Computed values

At the r2SCAN meta-GGA level, NaFeO6Br (P312, trigonal) (using the NaFeO6I cell parameters) shows a calculated bandgap of 0.48 eV.
At the DFT (PBEsol) level, TiAg2 (P6/mmm, hexagonal) shows a cell volume per atom of 16.5 Å3/atom.
According to EAM (force field), MoPt5 (Cmmm, orthorhombic) (remark: without LO-TO splitting) has a top zone-centre optical mode of 177 cm⁻¹.
According to PET-OMat-S (machine-learned potential), CaCuP (P6_3/mmc, hexagonal) has a lowest ω_opt(Γ) (< 0 if imaginary) of 98.05 cm⁻¹.
At the EAM (force field) level, L12 Pd3Cu shows a lowest ω_opt(Γ) (< 0 if imaginary) of 134.4 cm⁻¹.
At the rev-vdW-DF2 level, Sb2Se5 (Fdd2, orthorhombic) (remark: doubtful: it includes the strain energy of another functional's geometry) shows a formation energy of 0.00 eV atom⁻¹.
At the DFT-LDA level, K4Na2AsP (P-6m2) shows a formation energy of -0.38 eV atom⁻¹.
According to PET-OMat-S (machine-learned potential), AgBi3S6 (P-1, triclinic) (uniaxial strain ∥ [010]: +0.8%) has a cell volume per atom of 25.4 Å3/atom.
At the SOGGA11 level, Nb2O5 (C2/m) (remark: doubtful: it relaxed to a cell whose proportions differ from the given one's by over 8%) shows a calculated bandgap of 2.87 eV. Experimentally, Nb2O5 (phase not stated) has a band gap of 3.4 eV (approximate).
At the HSE06 hybrid DFT level, NbRuIrCo (Pmmm) shows a lowest ω_opt(Γ) (< 0 if imaginary) of 152.5 cm⁻¹.
At the r2SCAN meta-GGA level, Ti6IrBi (Pm-3, cubic) ((001) plane strained biaxially by +1%) shows a lowest ω_opt(Γ) (< 0 if imaginary) of 92.73 cm⁻¹.
At the SevenNet-0 (machine-learned potential) level, Si2SnGe (Cc, monoclinic) (uniaxial strain ∥ [001]: -1%) (remark: without LO-TO splitting) shows a top zone-centre optical mode of 435 cm⁻¹.
According to r2SCAN meta-GGA, Ca2PtPd (Fm-3m, cubic) has a mean density of states in a window of roughly ±0.2 eV centred on EF of 0.223 states/eV per atom and an avg. Fermi velocity vF of 5.692 10⁵ m/s.
At the DFT (PBEsol) level, Pt4SO3 (I-42m, tetragonal) shows a longitudinal wave velocity of the polycrystalline aggregate of 4.301 km s⁻¹, a S-wave velocity of the polycrystalline material of 1.692 km s⁻¹ and an elastic Debye temperature θD of 237.1 K.
At the LDA+U level, TiSe2 (P42/mnm) shows a cell volume per atom of 22.1 Å3/atom. Measurements on TiSe2 (P-3m1) find a volume of 21.80 Å³/atom (diffraction).
According to r2SCAN meta-GGA, LaYBiSe (Cm, monoclinic) has a cell volume per atom of 30.0 Å3/atom.
At the DFT (PBEsol) level, L12 Pd3Sn (Pm-3m) shows a unit cell dimension a of 3.975 Å, a volumetric mass density of 11.58 g/cc, an average nearest-neighbor distance of 2.811 Å and an average distance between Sn and its 12 nearest neighbours of 2.811 Å. Experimentally, Pd3Sn (Pm-3m) has a = 3.968 Å (297 K, X-ray diffraction).
At the HSE06 hybrid DFT level, In4PAs3 (P3m1) shows a calculated bandgap of 0.60 eV.
According to PET-MAD-S 1.6+D3(BJ) (machine-learned potential), HgZn5S6 (P3m1, trigonal) has a C44 of 23.78 GPa, a Hill-averaged Poisson ratio of 0.330, a longitudinal wave velocity of the polycrystalline aggregate of 4.757 km s⁻¹, a S-wave velocity of the polycrystalline material of 2.398 km s⁻¹ and an elastic Debye temperature θD of 293.8 K.
At the DFT (PBEsol) level, NbZn2Al3 (P4/mmm) (remark: without LO-TO splitting) shows a top zone-centre optical mode of 290 cm⁻¹.
At the HSE06 hybrid DFT level, Fr2MoCuI6 (Fm-3m, cubic) (remark: not the ground state) shows a lowest ω_opt(Γ) (< 0 if imaginary) of -45.37 cm⁻¹.
At the BLYP level, LaPd4Zn (F-43m) shows a calculated bandgap of 0.00 eV.
According to DFT (PBEsol), VNb2N3 (Cm, monoclinic) (remark: doubtful) has an electron-phonon resistivity at 300 K of 30.1 μΩ·cm.
According to r2SCAN meta-GGA, Zn6Se2Te3S (P1) has a K0 of 58 GPa.